First-principles data

## gamma-InSe
PET-OMat-S+D3(BJ) (machine-learned potential) results
remark: without LO-TO splitting
maximum zone-center phonon frequency (no LO-TO splitting): 221 cm^-1
measured: highest zone-centre phonon 227 cm⁻¹ (gamma (layered), Raman)

## cubic MgO<sub>2</sub>, biaxial ε<sub>∥</sub> = -1%, (001) plane
PBEsol results
remark: without LO-TO splitting
maximum zone-center phonon frequency (no LO-TO splitting): 913 cm^-1

## AlSb [F-43m], -1% uniaxial deformation along [110]
PBEsol+D3(BJ) results
remark: without LO-TO splitting
maximum zone-center phonon frequency (no LO-TO splitting): 332 cm^-1
measured: unstrained AlSb (F-43m): highest zone-centre phonon 319 cm⁻¹ (infrared reststrahlen reflectivity)

## Pb<sub>3</sub>Sn<sub>2</sub>S<sub>2</sub>Se<sub>3</sub> [R3m]
r2SCAN results
remark: without LO-TO splitting
maximum zone-center phonon frequency (no LO-TO splitting): 222 cm^-1

## TaZnSi<sub>2</sub> [P4/mmm]
PBEsol results
remark: without LO-TO splitting
maximum zone-center phonon frequency (no LO-TO splitting): 295 cm^-1

## Ga<sub>2</sub>Al<sub>2</sub>P<sub>3</sub>Sb [C2], at 3 GPa
PET-OMat-S (machine-learned potential) results
remark: without LO-TO splitting
maximum zone-center phonon frequency (no LO-TO splitting): 444 cm^-1

## CaNi<sub>2</sub>PdZn<sub>2</sub> [P-3m1]
MACE-MPA-0 (machine-learned potential) results
remark: without LO-TO splitting
maximum zone-center phonon frequency (no LO-TO splitting): 205 cm^-1

## AlBN<sub>2</sub> [R3m]
r2SCAN results
remark: without LO-TO splitting
maximum zone-center phonon frequency (no LO-TO splitting): 1166 cm^-1

## InSn<sub>3</sub> [I4/mmm]
HSE06 results
remark: without LO-TO splitting
maximum zone-center phonon frequency (no LO-TO splitting): 108 cm^-1

## ScIn<sub>2</sub>GaN<sub>4</sub> [C2/m], biaxial ε<sub>∥</sub> = +1.5%, (010) plane
PBEsol results
remark: without LO-TO splitting
maximum zone-center phonon frequency (no LO-TO splitting): 581 cm^-1

## LaAuZnSb<sub>2</sub> [P3m1]
PET-MAD-S 1.6 (machine-learned potential) results
remark: without LO-TO splitting
maximum zone-center phonon frequency (no LO-TO splitting): 162 cm^-1

## CuZn<sub>2</sub>AlS<sub>4</sub> [I-4]
r2SCAN+D4 results
remark: without LO-TO splitting
maximum zone-center phonon frequency (no LO-TO splitting): 449 cm^-1

## PdAuNiSn<sub>2</sub> [P3m1], biaxial ε<sub>∥</sub> = +1%, (10-10) plane
PBEsol results
remark: without LO-TO splitting
maximum zone-center phonon frequency (no LO-TO splitting): 213 cm^-1

## MgCdSTe [P3m1]
PBEsol+D3(BJ) results
remark: without LO-TO splitting
maximum zone-center phonon frequency (no LO-TO splitting): 362 cm^-1

## Sn3Ge4 [R-3m]
PET-OMAD-S (machine-learned potential) results
remark: without LO-TO splitting
maximum zone-center phonon frequency (no LO-TO splitting): 255 cm^-1

## MnGe<sub>2</sub>SeTe<sub>2</sub> [P3m1]
LDA results
remark: not the ground state; without LO-TO splitting
maximum zone-center phonon frequency (no LO-TO splitting): 181 cm^-1